First-principles data

| crystal | symmetry | system | lab value | functional | remark | result |
|---|---|---|---|---|---|---|
| LiAsSe2 | C2/m | (110) surface, 5.4 Å film | - | PBEsol | - | surface energy 0.17 J/m2 |
| In$_{2}$Al$_{2}$P$_{2}$AsSb | Pm | - | - | revTPSS | - | volume 25.8 Å³/atom |
| Ti$_{3}$TaSi$_{4}$ | Pmmm | - | - | WC+SOC | - | density of states within about 0.4 eV of the Fermi level 0.600 states/eV per atom |
| PdCoGe$_{2}$ | P2$_{1}$ | (100) surface, film thickness 4.8 Å | - | PBE | doubtful: it includes the strain energy of another functional's geometry | surface energy 0.72 J/m2 |
| titanium monosilicide | Cmmm | (010) surface, film thickness 10.3 Å | - | PBE | - | density of states within about 0.2 eV of the Fermi level 0.708 states/eV per atom |
| ordered Sn$_{0.5}$Ge$_{1.5}$Pb | I-4m2 | neutral Pb vacancy (V$_{Pb}$), 30-atom host supercell | - | PBEsol | - | mean outward shift of the defect site's first shell of neighbours -0.832 Å; largest shift of a host atom 0.981 Å |
| MoSTe | R3m | sheet, 3 layers | - | PBE+D3(BJ) | - | cleavage energy 0.85 J/m2 |
| HfSiO4 | F-43m | (110) surface, 11.7 Å film | - | PBEsol | - | ionization energy 5.50 eV |
| ordered Ga$_{0.2}$Al$_{0.8}$As | Imm2 | (100) surface, film thickness 4.0 Å | - | r²SCAN | - | electron affinity 3.63 eV |
| Bi$_{2}$Sb$_{2}$Se$_{3}$Te$_{3}$ | R3m | Br on the Te site (Br$_{Te}$) (site 2 of 3), site fraction 1/12 | - | r2SCAN+D3(BJ) | - | substitution energy 0.03 eV |
| VHfO$_{4}$ | Cmmm | - | - | PET-OMat-S (machine-learned potential) | - | volume 11.5 Å³/atom |
| SnSi5C4Ge2 | P3m1 | neutral Si vacancy (site 3 of 5), 36-atom cell, from the pure elements | - | PBE | - | formation energy -1.76 eV |
| rutile-type silicon(IV) oxide | - | (001) surface, film thickness 5.4 Å | SiO2 (amorphous): electron affinity = 0.9 eV (298 K) | RPBE | - | electron affinity 3.52 eV |
| ordered Ga$_{0.5}$Al$_{0.5}$N | - | thin film exposing the (11-20) face, approx. thickness 8 Å, Sc instead of the outermost Ga | - | r²SCAN | - | calculated smallest direct gap 2.675 eV |
| ordered Cs$_{1.5}$Rb$_{0.5}$O | R-3m | - | - | SevenNet-l3i5+D3(BJ) (machine-learned potential) | - | bulk modulus 14 GPa |
| AgLiBaGeSe$_{4}$ | I-4 | - | - | PBE | - | mean electron effective mass 0.41 m_e |
| RuAl$_{3}$Sc$_{4}$ | Im-3m | - | - | r²SCAN | - | volume 18.4 Å³/atom |
| NbV$_{2}$TaO$_{10}$ | Amm2 | - | - | WC | doubtful | hole mass (harmonic mean over directions) 1.628 m_e |
| NbZrCN | P4/mmm | neutral C vacancy (V$_{C}$), 32-atom host supercell | - | PBEsol | - | density of states within about 0.4 eV of the Fermi level 0.366 states/eV per atom |
| zinc-blende ZnS | F-43m | - | shear modulus = 31.2 GPa (β), Young's modulus = 74.5 GPa (zinc blende), C11 = 104.6 GPa (cubic, 293 K), C12 = 62.7 GPa (zinc blende), C44 = 46.1 GPa (at room temperature, on a single crystal), Poisson's ratio = 0.32 (polycrystal, 298 K, multispectral grade, vapor deposited) | PBE | - | shear modulus (Hill average) 31.87 GPa; Young's modulus (Hill average) 82.75 GPa; elastic constant C11 94.01 GPa; elastic constant C12 55.60 GPa; elastic constant C44 44.74 GPa; Poisson's ratio (Hill average) 0.298 |
| Al2GaSe2S | Cm | - | - | PET-OMat-S+D3(BJ) (machine-learned potential) | - | volume 23.5 Å³/atom |
| β-trigermanium tetranitride | P6$_{3}$/m | C on the N site (C$_{N}$) (site 1 of 2), x_C = 6.25% | - | PBEsol+D3(BJ) | - | net spin moment of the cell 1 μB; largest spin moment on one atom 0.375 μB |
| scheelite-type silver(I) perrhenate | - | - | a = 5.36 Å (tetragonal) | r²SCAN | - | lattice constant a 5.360 Å; lattice constant c 11.57 Å |
| GeTiO$_{4}$ | Cmmm | (100) surface, film thickness 16.2 Å | - | GLLB-SC | - | calculated band gap 3.05 eV |